Simulation summary

1. YZr2Ga (Cmcm), (010) surface, 10.3 Å film: HISS calculated E_gap 0.00 eV
2. trigonal Ga3As2Sb(10-10) (P31m, #157), 18.5 Å thin film: HISS calculated E_gap 1.38 eV
3. tetragonal ordered Sn0.25Si0.75O2 (P-4m2, #115): revPBE0 calculated E_gap 6.34 eV
4. orthorhombic MgCdZnTe3(010) (Imm2, #44), 11.2 Å thin film: PBEsol calculated E_gap 1.71 eV
5. tetragonal Zr2MnRh (P4/mmm, #123): PBEsol+DMFT calculated E_gap 0.00 eV
6. tetragonal Pt3Ag5 (P4/mmm, #123): PBEsol calculated E_gap 0.00 eV
7. cubic Ca2Rh(111) (Fm-3m, #225), 15.7 Å thin film: MS0 calculated E_gap 0.00 eV
8. hexagonal Ca2Zn3Al(10-10) (P63/mmc, #194), 14.5 Å thin film: HSE06 calculated E_gap 0.00 eV
9. Ti2Mn2Co2SnGe (P-4m2): r²SCAN+rVV10 calculated E_gap 0.23 eV
10. trigonal TlCdSbCl6(11-20) (P312, #149), 13.7 Å thin film: PBEsol calculated E_gap 3.16 eV
11. tetragonal Pu2O2ICl (P4mm, #99): PBEsol (remark: doubtful) calculated E_gap 0.00 eV
12. monoclinic Ba2In2O5 (barium indate) (C2/m, #12), (001) slab, 17.8 Å thin film: HSE06 calculated E_gap 2.48 eV [expt.: Ba2In2O5 (Ima2): optical gap = 2.94 eV (at an unstated temperature, by diffuse reflectance spectroscopy, on a polycrystal)]
13. Zr3Sn, slab cut parallel to the (001) plane, roughly 10 angstroms thick: HSE06 calculated E_gap 0.00 eV
14. tetragonal Hf4CN(100) (I41md, #109), 7.5 Å thin film: r2SCAN calculated E_gap 0.00 eV
15. Fe3Ge (Pm-3m): HSE06 calculated E_gap 0.00 eV
16. KZnP, slab cut parallel to the (11-20) plane, roughly 8 angstroms thick: N12-SX calculated E_gap 2.28 eV